crystal; symmetry; case; functional; result; experiment
tetragonal TaScSr2O6; P4/mmm; ε_[001] = +1.5%, uniaxial; PBE0; calculated lowest direct band-gap energy E_dir 3.628 eV; -
hexagonal Sn2Cr; P6_222; (0001) biaxial strain, ε = +0.75%; DFT-PBEsol; "N(E) within ~0.2 eV of EF 0.708 states/eV per atom; spin polarization near EF 11.17 %; maximum local spin moment 2.534 μ_B; strain energy 0.755 meV per atom; ⟨σ∥⟩ (tension positive) 1.097 GPa"; -
tetragonal AlBa2O4; I4/mmm; -; DFT-HSE06; average volume per atom 15 A^3/atom; -
FeIr3; I4/mmm; -; DFT-r2SCAN; "N(E) within ~0.2 eV of EF 0.667 states/eV per atom; average Fermi velocity 4.430 10⁵ m/s; spin polarization near EF 2.84 %; modulus of rigidity (Hill average) 168.1 GPa; E_VRH 427.4 GPa; single-crystal elastic constant C11 461.2 GPa"; -
Zn3MnO4; Pmmm; -; DFT-HSE06; CBM effective mass 0.24 m0; -
monoclinic CCl3F3Si; C2/m; -; r²SCAN0; calculated energy band gap 9.0 eV; -
tetragonal HgSn4SeTe4; I4mm; applied [110]–[001] shear of +4.5%; DFT-r2SCAN; calculated energy band gap 0.0 eV; -
B2 MnNi; Pm-3m; -; DFT-r2SCAN; "N(E) within ~0.2 eV of EF 0.533 states/eV per atom; average Fermi velocity 4.160 10⁵ m/s; spin polarization near EF -39.80 %; maximum local spin moment 3.879 μ_B"; -
PtNi; R-3m; -; DFT-r2SCAN; "crystallographic density Dx 15.73 g/cc; nearest-neighbor distance averaged over all atoms 2.631 Å; a-axis length 2.701 Å; unit cell dimension c 12.72 Å; average distance from the Ni site to its 12 nearest neighbors 2.666 Å"; -
orthorhombic Al5Ni2Sc; Immm; -; MACE-MPA-0 (machine-learned potential); bulk elastic modulus 99 GPa; -
trigonal Pb4GeSi7; P3m1; under 8 GPa; LAK; N(E) within ~0.4 eV of EF 0.229 states/eV per atom; -
tetragonal trilithium niobate; I-42m; -; DFT-r2SCAN; average volume per atom 11 A^3/atom; Li3NbO4 (C2/m): volume = 9.48 Å³/atom (300 K, diffraction)
rhombohedral InCd2SbO6; R3; -; SevenNet-0+D3(BJ) (machine-learned potential); "modulus of rigidity (Hill average) 58.07 GPa; E_VRH 154.2 GPa; single-crystal elastic constant C11 266.2 GPa; single-crystal elastic constant C12 144.2 GPa; single-crystal elastic constant C13 103.4 GPa; single-crystal elastic constant C33 167.4 GPa"; -
rhombohedral In3SrBa2Ge3H3; R3; fixed Ba2SrIn3Sn3H3 cell; DFT-PBEsol; "onset energy of strong light absorption (abs. coeff. 10/μm) 0.931 eV; R(589 nm) 54.61 %; n(589 nm) 4.593; optical constant k at λ = 589 nm 3.032; n(193 nm) 0.669; optical constant k at λ = 193 nm 1.587"; -
trigonal W2Ta3CN4; P3m1; -; PET-OMat-S (machine-learned potential); minimum optical phonon frequency ω_min at the Γ point (imaginary modes negative) 72.55 cm-1; -
hexagonal PdSrSb; P6_3/mmc; -; PET-OMat-S (machine-learned potential); ΔHf -0.9 eV/atom; -
Ti4TaAl5; P4/mmm; +1.6% biaxial strain in the (001) plane; DFT-r2SCAN; "N(E) within ~0.2 eV of EF 0.747 states/eV per atom; strain energy 5.279 meV per atom; ⟨σ∥⟩ (tension positive) 3.443 GPa"; -
triclinic C20H20AsF6O4S12; P-1; under 2 GPa; rVV10; "a-axis length 5.296 Å; unit-cell edge length b 9.094 Å; unit cell dimension c 15.61 Å; crystallographic density Dx 2.196 g/cc; nearest-neighbor distance averaged over all atoms 1.351 Å; min. H–1NN distance 1.091 Å"; C20H20AsF6O4S12 (P-1): a = 5.752, b = 9.428, c = 15.874 Å (single crystal, 293 K, single-crystal X-ray diffraction, on the paper's own axes)
tetragonal Rh2Ni6La4SiGe7; I-42m; -; DFT-PBEsol; ΔHf -0.8 eV/atom; -
cubic AlIrZrMg; F-43m; -; DFT-r2SCAN; average volume per atom 17 A^3/atom; -
Cd4SeSTe2; Aem2; -; DFT-PBEsol; calculated energy band gap 0.5 eV; -
TiP; Fm-3m; -; DFT-r2SCAN; average volume per atom 15 A^3/atom; -
hexagonal RuSc6Se2; P-62m; -; SevenNet-0 (machine-learned potential); ΔHf -0.9 eV/atom; -
monoclinic GaAuNa2F6; C2/m; +1% equibiaxial strain in (100), other strain components zero; DFT-r2SCAN; CBM effective mass 0.87 m0; -